Computed values

| compound | symmetry | system | functional | remark | volume [Å^3/atom] | measured |
|---|---|---|---|---|---|---|
| CuZr | Cm | +3% biaxial strain in the (010) plane | PBE | - | 18.1 | - |
| CrB2 | P63/mmc | - | PBE | - | 7.9 | CrB2 (P6/mmm): volume 7.82 Å³/atom (diffraction) |
| HfZrTaN3 | P3m1 | at 20 GPa | PBE | - | 10.8 | - |
| rhombohedral aluminum indium gallium oxide AlIn₂GaO₆ | R3, rhombohedral | -3% biaxial strain parallel to (0001) | PBE+D3(BJ) | - | 10.7 | - |
| InGaAlSb3 | P3m1 | - | PET-MAD-S 1.6 (machine-learned potential) | - | 31.1 | - |
| hexagonal ordered Al₀.₇₅In₀.₂₅N | P6₃mc, hexagonal | +2% biaxial strain parallel to (0001) | PET-OMat-S (machine-learned potential) | - | 12.2 | - |
| osbornite (TiN) | - | +1% uniaxial strain parallel to [001] | rSCAN | - | 9.5 | unstrained TiN (Fm-3m): volume 9.49 Å³/atom (diffraction) |
| Ba3Sn2 | P43212 | -1.5% uniaxial strain along [001] | MACE-MPA-0 (machine-learned potential) | - | 39.7 | - |
| Sr2RuFeO6 | P4/mmm | - | MACE-MPA-0 (machine-learned potential) | - | 12.5 | - |
| monoclinic GaPN₂O | Cm, monoclinic | - | SevenNet-0 (machine-learned potential) | - | 12.3 | - |
| trigonal PdNiCo₂Sn₄ intermetallic | P3̄m1, trigonal | - | SevenNet-l3i5 (machine-learned potential) | - | 18.1 | - |
| Cu2PI | R-3m | - | PBEsol | - | 17.4 | - |
| orthorhombic SnSi₃C₂Ge₂ | Pmm2, orthorhombic | +2% biaxial strain parallel to (001) | MACE-MPA-0 (machine-learned potential) | doubtful: it relaxed to a cell whose proportions differ from the given one's by over 8% | 16.9 | - |
| rhombohedral copper bismuth telluride CuBiTe₂ | R3m, rhombohedral | under 4 GPa pressure | PBE | - | 26.0 | - |
| trigonal HfSi₅C₅Sn | P3m1, trigonal | - | SevenNet-l3i5 (machine-learned potential) | - | 13.2 | - |
| hexagonal KCoNiIn₉ intermetallic | P6̄m2, hexagonal | +2.4% biaxial strain parallel to (101̄0) | PBEsol | - | 23.8 | - |
| hexagonal SiC | P6̄m2, hexagonal | - | PET-OMAD-S (machine-learned potential) | - | 8.9 | SiC (R3m): volume 10.33 Å³/atom (diffraction) |
| monoclinic cesium cadmium zinc oxide Cs₂CdZnO₃ | Pc, monoclinic | - | SevenNet-l3i5+D3(BJ) (machine-learned potential) | - | 19.2 | - |
| cubic AlAs | - | -1% biaxial strain parallel to (111) | PBEsol | - | 22.6 | unstrained AlAs (F-43m): volume 22.67 Å³/atom (diffraction) |
| trigonal S | P3₁21, trigonal | - | MACE-MPA-0 (machine-learned potential) | doubtful: it relaxed to a cell whose proportions differ from the given one's by over 8% | 37.4 | S (Fddd): volume 25.76 Å³/atom (298 K, diffraction) |
| trigonal CSi₃ | P3m1, trigonal | - | PET-OMAD-S (machine-learned potential) | - | 14.5 | - |
| cubic Nb₄C₃N | Pm3̄m, cubic | - | PBEsol | - | 10.9 | - |
| orthorhombic Ti₃NbSi₂Ge₂ | Pmmm, orthorhombic | under 16 GPa pressure | PBEsol | - | 13.8 | - |
| orthorhombic titanium platinum silicide TiPtSi₂ | Pmn2₁, orthorhombic | -3% biaxial strain parallel to (100) | PBE | - | 14.2 | - |